Computed values

At the HSE03 level, the (100) surface of ZrTiO4 [Pmn21] (3.9 Å film) shows a theoretical lowest direct band-gap energy E_dir of 5.673 eV. In the lab, bulk ZrTiO4 (alloy, Pbcn) shows a band gap of 3.65 eV (diffuse reflectance at room temperature).

According to HSE06@PBE, a freestanding sheet of W3S4Se2 [Cm, no. 8] (layer count 1) has a theoretical lowest direct band-gap energy E_dir of 2.417 eV.

According to HSE06@PBE, the (010) face of cotunnite (lead(II) chloride) [Pnma, no. 62] (thickness t = 4.5 Å) has a theoretical lowest direct band-gap energy E_dir of 4.146 eV. Experimentally, bulk PbCl2 (orthorhombic, Pnma) has a band gap of 4.86 eV (5 K, from n=1 and n=2 excitons, assumed hydrogenic, exciton series).

According to HSE06@PBE, the (11-20) surface of B2NP [P3m1] (8.6 Å film) has a theoretical lowest direct band-gap energy E_dir of 1.669 eV.

At the HSE06 level, B3BiAsSb [P3m1] shows a theoretical lowest direct band-gap energy E_dir of 1.253 eV.

According to HSE06@PBE, the (010) face of SnGeO4 [Cmmm, no. 65] (thickness t = 13.1 Å) has a theoretical lowest direct band-gap energy E_dir of 2.583 eV.

According to HSE06@PBE, cubic strontium fluoride [Fm-3m, no. 225] has a theoretical lowest direct band-gap energy E_dir of 8.920 eV.

At the HSE06@PBE level, the (100) face of tetragonal zirconium dioxide (thickness t = 5.4 Å) shows a theoretical lowest direct band-gap energy E_dir of 4.388 eV. As measured, ZrO2 (tetragonal, P42/nmc) has a smallest direct gap of 5.87 eV (film, nanostructure, 5 nm layers in Al2O3 nanolaminate, Al2O3 absorption subtracted, optical transmission and reflection).